Simulation summary

As measured, Ca2SiO4 (P21/c) has a volume of 12.32 Å³/atom (diffraction). With r2SCAN meta-GGA, we obtain for beta-Ca$_2$SiO$_4$ a mean atomic volume of 12.2 Å³/atom.
Calculations on CuBe$_2$ (Fddd, No. 70) with r2SCAN meta-GGA yield a heat of formation of -0.02 eV atom⁻¹.
With r2SCAN+U, we obtain for Ruddlesden-Popper Sr$_4$Fe$_3$O$_{10}$ a shear modulus μ of 85 GPa and a Young modulus of 214 GPa.
Calculations on BaSc$_2$Se$_4$ (Fd$\bar{3}$m, No. 227) with HSE06 hybrid DFT yield a calculated energy gap of 2.47 eV.
With r2SCAN+rVV10, we obtain for the K$_2$In$_2$Te$_3$ (10$\bar{1}$) surface (C2/m, No. 12) a surface energy γ of 0.33 J/m².
Calculations on BaMg2O3 (Immm) with r2SCAN with the gap of HSE06, with independent particles yield a highest principal refractive index n$_{max}$ (λ → ∞) of 1.84 and an oscillator energy in the single-oscillator model of refractive index dispersion of 10.2 eV.
When CaTiO3 (Pnma) is measured, the size of the birefringence is 0.017 (perovskite, at 589 nm) and the refractive index is 2.34 (perovskite, mean index). Calculations on orthorhombic CaTiO3 (Pnma) with an independent-particle absorption spectrum (r2SCAN, shifted to HSE06's gap) yield a calculated absorption onset relative to the band gap of 0.05 eV, an optical birefringence at 589 nm of 0.006 and a refractive index at 589 nm of 2.32.
In experiments on GeSe (Pnma), the density is 5.6 g/cm³ (orthorhombic, 298 K). With vdW-DF3-opt2, we obtain for α-GeSe (Pnma, No. 62) a D$_{calc}$ of 5.42 g/cm3 and an E$_{hull}$ (compound itself excluded from the hull) of 8 meV/atom.
With r2SCAN meta-GGA, we obtain for ScTi9N9 (P-1) a mean imaginary relative permittivity ε″ due to interband transitions in the 800–2500 nm range of 53.6, an average 700–1350 nm optical absorption per particle volume for a small spherical nanoparticle in water of 3.9 μm² per μm³ and an average 400–700 nm optical absorption per particle volume for a small spherical nanoparticle in water of 34.9 μm² per μm³.
With r2SCAN+D4, we obtain for Cd$_3$(TeO$_3$)$_2$Cl$_2$ (C2/m, No. 12) a frequency of the lowest Γ-point optical mode of -49 cm-1 and a maximum zone-center phonon frequency with LO-TO splitting of 803 cm-1.
With r2SCAN, with independent particles, we obtain for La$_7$Sn$_3$N$_2$ (Cmmm, No. 65) (gap: HSE06, wavelength: 193, period: 100, width: 30, height: 150) a film RI at 193 nm of 1.02 and a thin-film extinction coefficient (k) at λ = 193 nm of 1.90.
Calculations on Y2PPo (R-3m) with r2SCAN meta-GGA yield a magnetization M of 0.00 Bohr magnetons per atom.
Calculations on ordered CdTe$_{0.75}$S$_{0.25}$ (Pmn2$_1$, No. 31) with r2SCAN+rVV10 yield a mean atomic volume of 32.0 Å³/atom.
With r2SCAN meta-GGA, we obtain for the Sr$_3$Ag$_4$Ga$_4$ (011) surface (Immm, No. 71) an E$_{vac}$ − E$_F$ of 2.91 eV.
Calculations on O3-NaScO$_2$ with full matrix elements in PBEsol, on HSE06's bands yield an electron mobility calculated with full electron–phonon matrix elements of 32 cm2/V·s.
With r2SCAN+rVV10, we obtain for Ag2HgSiSe2S2 (Pmn21) a D$_{calc}$ of 5.87 g/cm3, an E$_{hull}$ (compound itself excluded from the hull) of 47 meV/atom and an atomization energy per atom of 3.28 eV atom⁻¹.
With r2SCAN meta-GGA, we obtain for Gd$_2$Cu$_2$As$_3$O (P2$_1$/m, No. 11) (remark: the magnetic order is undecided) a magnetization M of 0.00 Bohr magnetons per atom.
With Meep, on r2SCAN, we obtain for V$_4$W$_5$Mo$_2$ (C2/m, No. 12) an ER of the wire-grid polarizer (WGP) at 365 nm of 40.3 dB and a WGP transmission T (λ = 365 nm) of 63 %.
Calculations on YAgSi (P-62m) with r2SCAN, from the Fermi surface yield a direction-averaged plasma frequency of 1.31 eV.
Calculations on Cd$_3$Ta$_6$O$_{11}$ (P$\bar{3}$m1, No. 164) with HSE06 hybrid DFT yield a calculated minimum direct energy gap of 1.16 eV.
With r2SCAN meta-GGA, we obtain for TiNbRe$_2$ (Fm$\bar{3}$m, No. 225) a bulk modulus of 261 GPa.
With DFT (PBEsol), we obtain for RhHgTl3 (C2/m) an ω$_{log}$ of 5.1 meV, a London penetration depth λ$_L$ in the clean limit of 60 nm, a superconducting coherence length in the clean limit of 440 nm, a Fermi-surface variation of the superconducting energy gap Δ of 49 % and a λ × mean-squared phonon energy of 38 meV².
Calculations on InAlO$_3$ (Pnma, No. 62) with r2SCAN meta-GGA yield a mean atomic volume of 9.8 Å³/atom.
Calculations on the Ba$_3$Au$_2$Sn$_3$ (001) surface (Cmcm, No. 63) with DFT (PBEsol) yield a surface energy γ of 0.51 J/m².
With r2SCAN meta-GGA, we obtain for Li$_2$CaBr$_4$ (Cmmm, No. 65) a bulk modulus of 20 GPa.
Calculations on LuOF (P2$_1$/c, No. 14) with r2SCAN meta-GGA yield a magnetization M of 0.00 Bohr magnetons per atom.
With r2SCAN+rVV10, we obtain for Cd$_2$ZnS$_3$ (Cc, No. 9) an a-axis lattice thermal conductivity at room temperature (r2SCAN, phonon BTE) of 7.59 W/m-K, a b-axis lattice thermal conductivity at room temperature from the Boltzmann transport equation with r2SCAN of 6.68 W/m-K, a phonon thermal conductivity along the c axis at room temperature from r2SCAN Boltzmann transport calculations of 7.26 W/m-K, a cutoff MFP giving half of the total lattice thermal conductivity at room temperature by the BTE with the r2SCAN meta-GGA of 143.7 nm, an isotope-pure κ$_{ph}$ at room temperature, averaged over directions (BTE, r2SCAN) of 7.41 W/m-K and a four-phonon contribution to the total scattering rate of heat-carrying phonons at room temperature (BTE, r2SCAN) of 23.3 %.
With r2SCAN meta-GGA, we obtain for pseudobrookite-type Sc$_2$TiO$_5$ a bulk modulus of 176 GPa.
Calculations on BaSrHfZrO$_6$ (F$\bar{4}$3m, No. 216) with PBE0 yield an optical permittivity ε$_{opt}$ of 4.03, a frequency of the lowest Γ-point optical mode of -130 cm-1 and a maximum zone-center phonon frequency with LO-TO splitting of 845 cm-1.
In experiments on Bi2Te3 (R-3m), the thermal conductivity is 1.45 W/(m K) (single crystal, in the basal plane) and the thermal conductivity is 1.01 W/(m K) (single crystal, along c, lattice part). With r2SCAN+rVV10, we obtain for Bi$_2$Te$_3$ (R$\bar{3}$m, No. 166) an a-axis lattice thermal conductivity at room temperature (r2SCAN, phonon BTE) of 2.20 W/m-K, a b-axis lattice thermal conductivity at room temperature from the Boltzmann transport equation with r2SCAN of 2.20 W/m-K, a phonon thermal conductivity along the c axis at room temperature from r2SCAN Boltzmann transport calculations of 0.75 W/m-K, a cutoff MFP giving half of the total lattice thermal conductivity at room temperature by the BTE with the r2SCAN meta-GGA of 23.5 nm, an isotope-pure κ$_{ph}$ at room temperature, averaged over directions (BTE, r2SCAN) of 1.72 W/m-K and a four-phonon contribution to the total scattering rate of heat-carrying phonons at room temperature (BTE, r2SCAN) of 9.0 %.
Calculations on LaGaTe$_2$ (P2$_1$/m, No. 11) with HSEsol yield a mean atomic volume of 28.5 Å³/atom.
Calculations on Fe4O5 (Cmcm) with r2SCAN meta-GGA yield a heat of formation of -1.50 eV atom⁻¹.